Simulation summary

HfSn3Se8 [#10] by PBE+D3(BJ) -> DOS within ~0.4 eV of EF 0.150 states/eV per atom
CdZn3S4 [#156], neutral S monovacancy (V_{S}) (site 1 of 4), 32-atom cell, from the pure elements by DFT-PBE (remark: doubtful: it includes the strain energy of another functional's geometry) -> formation enthalpy 3.28 eV
FeMnSSe [R3m], (11-20) surface, 3.5 Å film by DFT-PBEsol -> largest on-site spin moment 3.172 μB
HfSSe [#11], 2D slab, 2 layers by WC -> ionization energy 5.78 eV
FeS, sheet by DFT-PBE -> cell parameter a 3.590 Å, geometric thickness (center to center of the outermost atoms) 2.437 Å
Hf2ZrTaSe8 [C2/m] by PBE+D3(BJ) -> ΔEf -1.19 eV atom⁻¹
SnSi3 [P3m1], (11-20) surface, 10.0 Å film, hydrogen-capped by DFT (r2SCAN) -> slab thickness between the outermost non-H nuclei 8.377 Å, minimum interatomic distance excluding H atoms 2.362 Å
α-SnS [Pnma] by DFT (LDA) -> volume per atom 23.0 A^3/atom [experiment: volume 24.19 Å³/atom (diffraction)]
ZrSnS4 [#10], 2D slab, 1 layer by rev-vdW-DF2 -> calculated bandgap 0.16 eV
NaNbSe2 [P63/mmc], Ba substituting for Na, under +1.2% of biaxial strain in the (0001) plane, 25% Ba by hybrid DFT (HSE06) -> calculated electronic gap between occupied and empty levels 0.000 eV
In5P3Sb2 [I-4m2], (100) surface, 8.7 Å film by DFT (r2SCAN) -> electron affinity (EA) 3.94 eV
Au2CuSn [#99] by MS2 -> volume per atom 17.1 A^3/atom